LDA predicts that WMoS3Te (space group P3m1) (biaxial ε∥ = -3%, (0001) plane) has a V/N of 18 A^3/atom.
PBEsol gives CdZnTe2 (space group P-4m2) a V/N of 31 A^3/atom.
PBE predicts that In3AlPSb3 (space group Pmm2) has a V/N of 32 A^3/atom.
PET-MAD-S 1.6 (machine-learned potential) gives GaAl2As3 (space group Imm2) (biaxial ε∥ = +2%, (001) plane) a V/N of 23 A^3/atom.
rigid-ion Morse (force field) gives Sc2MgO4 (space group R3m) a V/N of 13 A^3/atom.
PBE predicts that LaZn5 (space group P6/mmm) has a V/N of 19 A^3/atom. As measured, it has a volume of 18.36 Å³/atom (296 K, diffraction).
PBE gives RuFe2Pd (space group P4/mmm) (remark: not the ground state) a V/N of 14 A^3/atom.
r²SCAN gives YHf2Nb (space group Pmm2) a V/N of 23 A^3/atom.
RPBE gives TaNbC2 (space group P-6) a V/N of 12 A^3/atom.
PET-OMat-S (machine-learned potential) gives Cr4CN3 (space group Pm-3m) (at 7.5 GPa) a V/N of 9 A^3/atom.
PBEsol predicts that In3AsSb2 (space group Imm2) (biaxial ε∥ = +2.25%, (001) plane) has a V/N of 33 A^3/atom.
PET-OMAD-S (machine-learned potential) gives NaNb4O5F (space group P4/mmm) a V/N of 13 A^3/atom.
SevenNet-l3i5 (machine-learned potential) predicts that Co4MgGe (space group P-6m2) has a V/N of 12 A^3/atom.
PBEsol predicts that Ti3NbCo8 (space group R3m) (biaxial ε∥ = +1.5%, (11-20) plane) has a V/N of 12 A^3/atom.
LDA predicts that CdZnSiO4 (space group Imma) has a V/N of 11 A^3/atom.
PBEsol predicts that CdSnO3 (cadmium metastannate) (space group R32) has a V/N of 13 A^3/atom.